Calculated properties

Compound	Symmetry	System	experimental value	Method	Remark	Result
LaSi2TaO8 (100) surface	I-4m2, No. 119	10.3 Å slab	-	DFT (PBEsol)	-	γ_surf 0.50 J m⁻²
Al5In3P3As2Sb3	Pm, No. 6	-	-	r2SCAN meta-GGA	-	mass per unit volume 4.317 g cm⁻³; average nearest-neighbour interatomic distance 2.489 Å; a 7.258 Å; length of lattice vector b 8.359 Å; c 7.297 Å; β (conventional cell) 109.1 degrees
orthorhombic MgSiN2 (100) surface	-	13.2 Å slab	-	PBEsol+D3	-	electron affinity (EA) 2.37 eV
ilmenite-type ZnSnO3 (0001) surface	-	19.1 Å slab	bulk ZnSnO3 (R-3): band gap = 3.7 eV (powder, optical absorption)	DFT (PBE)	-	calculated energy band gap 1.61 eV
RbSO2F	P21/m, No. 11	H substitutional on O, x_H = 12.5%	-	HSE06 hybrid DFT	doubtful	calculated largest spacing between adjacent energy levels near the Fermi level 2.702 eV
GaAl4P5 (100) surface	Imm2, No. 44	3.9 Å slab	-	DFT (PBEsol)	-	IP 5.95 eV
AlBNAs	Cm	(010) surface, 6.6 Å film	-	PET-MAD-S 1.6 (machine-learned potential)	-	γ_surf 0.93 J m⁻²
MnSb4 (110) surface	C2/m, No. 12	11.8 Å slab	-	DFT (PBE)	-	magnetic moment per atom 0.61 μB per atom